HfPdGa (space group P-62m) by HSE06 -> average volume per atom 17.2 Å³ per atom; vs measured: HfPdGa (P-62c): volume = 16.99 Å³/atom (293 K, diffraction)
SnTiBa2O6 (space group Fm-3m, cubic), -2.25% biaxial strain in the (001) plane by AM05 -> average volume per atom 13.1 Å³ per atom
InB5N4P2 (space group P-6m2) by r²SCAN+rVV10 -> average volume per atom 13.9 Å³ per atom
tetragonal U3Si by PBEsol+SOC -> average volume per atom 18.5 Å³ per atom; vs measured: volume = 19.77 Å³/atom (diffraction)
Sn2HfSiO8 (space group Pmmn, orthorhombic) by SevenNet-0 (machine-learned potential) -> average volume per atom 11.4 Å³ per atom
MoCrY2CSi2 (space group Cm, monoclinic) by r2SCAN -> average volume per atom 16.7 Å³ per atom
AlGa4N2Sb3 (space group R3m, rhombohedral) by LDA -> average volume per atom 20.7 Å³ per atom
SnRhTe (space group P2_1/c, monoclinic), -1.5% biaxial strain in the (010) plane by HSE06 -> average volume per atom 21.6 Å³ per atom
Pb2ZnY (space group P4/nmm, tetragonal) by r2SCAN -> average volume per atom 24.9 Å³ per atom
Ir4HgIn3 (space group P4/mmm) by SCAN+rVV10 -> average volume per atom 16.4 Å³ per atom
In3Al4As4Bi3 (space group R3m, rhombohedral) by PBEsol -> average volume per atom 28.9 Å³ per atom
N (space group P63/mmc) by PET-OMat-S+D3(BJ) (machine-learned potential) -> average volume per atom 21.8 Å³ per atom
ordered Hg0.75Zn0.25Se (space group Amm2, orthorhombic), +1% biaxial strain in the (100) plane by PET-MAD-S 1.6 (machine-learned potential) -> average volume per atom 28.1 Å³ per atom
CrZrSb (space group Pnma, orthorhombic) by MACE-MPA-0 (machine-learned potential) -> average volume per atom 19.7 Å³ per atom
C22H18N4O6S2 (space group P2_1/c, monoclinic) by HSE06+D3 -> average volume per atom 9.9 Å³ per atom; vs measured: volume = 9.99 Å³/atom (123 K, diffraction)
C5H4N2Se2 (space group P2_1/m, monoclinic) by HSE06+D3(BJ) -> average volume per atom 11.7 Å³ per atom
ordered OsOBr0.5Cl1.5 (space group C2, monoclinic) by rev-vdW-DF2 -> average volume per atom 19.1 Å³ per atom
NiAs-type SnPt by LDA -> average volume per atom 19.5 Å³ per atom; vs measured: volume = 19.81 Å³/atom (diffraction)
CuTi6Te2 (space group P-62m, hexagonal) by PBEsol -> average volume per atom 17.1 Å³ per atom
beta1-Ni3Si, +1% biaxial strain in the (110) plane by AM05 -> average volume per atom 10.5 Å³ per atom
Ir8Ru (space group I4/mmm, tetragonal) by r2SCAN -> average volume per atom 14.2 Å³ per atom
ordered Cd0.75Hg0.25Se (space group R3m, rhombohedral) by PBEsol -> average volume per atom 28.3 Å³ per atom
Chevrel-phase Mo3Te4 by r²SCAN0 -> average volume per atom 25.9 Å³ per atom; vs measured: volume = 24.94 Å³/atom (293 K, diffraction)
UBa2Na2O2S4 (space group P-1, triclinic) by PET-MAD-S 1.6 (machine-learned potential) -> average volume per atom 23.4 Å³ per atom; vs measured: volume = 22.92 Å³/atom (100 K, diffraction)